According to LDA, ZnAu2RhO4 in P2/m (compare: mixture) has a DFT-LDA bandgap Eg of 0.00 eV.

At the LDA level, BaGe6 in R-3c (compare: mixture) shows a DFT-LDA bandgap Eg of 0.00 eV.

At the LDA level, tetragonal molybdenum disilicide (compare: mixture) shows a DFT-LDA bandgap Eg of 0.00 eV.

At the LDA level, lanarkite-type dilead molybdate (compare: mixture) shows a DFT-LDA bandgap Eg of 2.44 eV. In the lab, Pb2MoO5 (C2/m) shows a band gap of 4.25 eV (single crystal, optical absorption edge).

According to LDA, ZrLuNS2 in P2_1/c (compare: mixture) has a DFT-LDA bandgap Eg of 1.35 eV.

At the LDA level, Be2MgH6 in Ibam (compare: mixture) shows a DFT-LDA bandgap Eg of 4.39 eV.

At the LDA level, BaMo3O3N2 in P-4m2 (compare: mixture) shows a DFT-LDA bandgap Eg of 0.00 eV.

According to LDA, La2O2I in P4/nmm (compare: mixture) has a DFT-LDA bandgap Eg of 0.00 eV.